DFT results

MACE-MPA-0 (machine-learned potential) run on Ti3Ni2Zn3 (P-62m) finished: lowest optical phonon at the zone centre (negative if imaginary) = 107.2 cm⁻¹
HSE06 run on RuRh2 intermetallic (No. 164) finished: calculated band gap = 0.00 eV
MS-PBEl run on YAu intermetallic (No. 63) finished: volume = 23.8 Å³ per atom [experiment: YAu (Pm-3m): volume 22.54 Å³/atom (diffraction)]
HSE06 run on LiNbO3-type ZnGeO3 (R3c) finished: calculated band gap = 3.63 eV
r²SCAN run on ZrTiMo intermetallic (No. 156) (remark: without LO-TO splitting) finished: top optical phonon = 215 cm⁻¹
r²SCAN run on Ta3Li2 (I4/mmm) finished: calculated band gap = 0.00 eV
LDA run on Co4SiGe (No. 123) finished: density of states within about 0.4 eV of the Fermi level = 1.404 states/eV per atom
r²SCAN run on BaPdCuGa (R3m), -1.5% biaxial strain in the (0001) plane finished: strain normal to the (0001) plane = 0.975 %
r²SCAN run on silver sodium tin chloride AgNaSn2Cl6 (No. 146) finished: hole mass (harmonic mean over directions) = 5.926 m_e
MACE-MPA-0 (machine-learned potential) run on CuAu2AsS4 (No. 121) finished: lowest optical phonon at the zone centre (negative if imaginary) = -25.51 cm⁻¹
PBEsol run on CrB-type ZrNi finished: lattice constant a = 3.259 Å, lattice constant b = 9.867 Å, lattice constant c = 4.020 Å, density = 7.704 g/cm³, mean distance to the nearest neighbour = 2.618 Å [experiment: a = 3.268, c = 4.101 Å (on the paper's own axes)]
HSE12s run on YAu2Cd intermetallic (No. 225) finished: density of states within about 0.2 eV of the Fermi level = 0.462 states/eV per atom, mean Fermi velocity = 8.506 10⁵ m/s
optB88-vdW run on La2Zn2Al4SiGe (Amm2) finished: energy of formation = -0.47 eV per atom
r²SCAN run on titanium cobalt phosphide TiCo2P2 (No. 164) finished: density = 5.901 g/cm³, mean distance to the nearest neighbour = 2.230 Å, lattice constant a = 3.592 Å, lattice constant c = 5.733 Å, mean distance from the Ti site to its 6 nearest neighbours = 2.550 Å
LAK run on HfTi2O (Cmmm) finished: volume = 15.0 Å³ per atom
SOGGA run on Au3Ag4 intermetallic (No. 71), +3.6% uniaxial strain along [010] finished: density of states within about 0.2 eV of the Fermi level = 0.245 states/eV per atom, energy relative to the unstrained cell = 4.669 meV/atom, uniaxial stress, positive in tension = 2.644 GPa
PBEsol run on K2CdSiS3Te (No. 8) finished: mean electron mass = 0.25 electron masses
PBEsol run on BeAg2TiS4 (I-42m), -1% uniaxial strain along [100] finished: volume = 19.5 Å³ per atom
PBEsol run on Zn2Ga2Sn2BiSb5 (No. 5) finished: transverse speed of sound in a polycrystal = 1.929 km/s, elastic Debye temperature = 204.5 K
r²SCAN run on silver gallium selenide AgGaSe2 (No. 84) finished: mean electronic relative permittivity = 4.579, long-wavelength refractive index (mean over directions) = 2.140, birefringence (extraordinary less ordinary index) = 0.242 [experiment: AgGaSe2 (I-42d): size of the birefringence 0.0328 (ne < no); AgGaSe2 (chalcopyrite, I-42d): electronic permittivity 6.8, refractive index 2.57]
PBEsol run on MgHf2C (P63/mmc) finished: elastic constant C33 = 181.2 GPa, elastic constant C44 = 12.59 GPa, Poisson's ratio (Hill average) = 0.330
BLYP run on zirconium molybdenum nitride ZrMoN2 (No. 187) finished: density of states within about 0.2 eV of the Fermi level = 0.538 states/eV per atom, mean Fermi velocity = 2.556 10⁵ m/s
PBEsol run on Cu2Ga3 intermetallic (No. 164), +0.75% uniaxial strain along [0001] finished: density of states within about 0.2 eV of the Fermi level = 0.376 states/eV per atom, energy relative to the unstrained cell = 0.400 meV/atom, uniaxial stress, positive in tension = 0.962 GPa
PBEsol run on LiGa3As2Te2 (P-4m2) finished: energy of formation = -0.42 eV per atom